Simulation summary

HSE06+D3(BJ) run on Ge1 Hf2 S4 Se2 (Cm, no. 8), -0.5% [010] uniaxial strain (remark: without LO-TO splitting) finished: top zone-centre optical mode = 370 cm⁻¹
r²SCAN run on mercury telluride (HgTe) (F-43m, no. 216), (001) plane strained biaxially by -4.5% (remark: without LO-TO splitting) finished: top zone-centre optical mode = 117 cm⁻¹ [observed: HgTe (zinc blende, F-43m): highest zone-centre phonon = 116 cm⁻¹ (film, 1.5 K, resonant Raman scattering)]
r²SCAN run on MgIn2HfO6 (R3), -4.5% uniaxial strain along [11-20] (remark: without LO-TO splitting) finished: top zone-centre optical mode = 685 cm⁻¹
PET-MAD-S 1.6 (machine-learned potential) run on Pd4AuIn (C2/m) (remark: without LO-TO splitting) finished: top zone-centre optical mode = 189 cm⁻¹
r²SCAN run on Cu3Au-type VPt3, +2% [111] uniaxial strain, lateral dimensions fixed (remark: without LO-TO splitting) finished: top zone-centre optical mode = 181 cm⁻¹
r²SCAN run on cotunnite HfO2 (Pnma) (remark: without LO-TO splitting) finished: top zone-centre optical mode = 706 cm⁻¹ [observed: HfO2 (monoclinic, P21/c): highest zone-centre phonon = 774 cm⁻¹ (highest Raman-active mode, Raman spectroscopy)]
GGA-PBEsol run on strontium palladium arsenide (Sr3PdAs4) (Immm, no. 71) (remark: without LO-TO splitting) finished: top zone-centre optical mode = 241 cm⁻¹
PET-OMat-S (machine-learned potential) run on calcium indium vanadium fluoride (CaInVF6) (P312, no. 149), -1.5% [0001] uniaxial strain (remark: without LO-TO splitting) finished: top zone-centre optical mode = 472 cm⁻¹
MACE-MPA-0 (machine-learned potential) run on titanium silver boride (TiAgB) (Cmcm, no. 63), (100) plane strained biaxially by -2.4% (remark: without LO-TO splitting) finished: top zone-centre optical mode = 811 cm⁻¹
vdW-DF2 run on L10 NiFe (P4/mmm), +1% biaxial strain in the (110) plane (remark: without LO-TO splitting) finished: top zone-centre optical mode = 250 cm⁻¹
GGA-PBEsol run on Ti4C3N (Pm-3m) (remark: without LO-TO splitting) finished: top zone-centre optical mode = 604 cm⁻¹
rVV10 run on S3 Se1 V1 Zr1 (P3m1, no. 156), in the unit cell of ZrSnS3Se (remark: without LO-TO splitting) finished: top zone-centre optical mode = 306 cm⁻¹
GGA-PBEsol run on In2 S3 Se1 Zn1 (Cm, no. 8) (remark: without LO-TO splitting) finished: top zone-centre optical mode = 326 cm⁻¹
rVV10 run on tin lead selenide (SnPbSe2) (P63mc, no. 186) (remark: doubtful: it relaxed to a cell whose proportions differ from the given one's by over 8%; without LO-TO splitting) finished: top zone-centre optical mode = 185 cm⁻¹
optPBE-vdW run on VZnAl2 intermetallic (I-4m2, no. 119) (remark: without LO-TO splitting) finished: top zone-centre optical mode = 347 cm⁻¹
GGA-PBEsol run on Ti4Fe intermetallic (I4/m, no. 87), (001) plane strained biaxially by +1.6% (remark: without LO-TO splitting) finished: top zone-centre optical mode = 270 cm⁻¹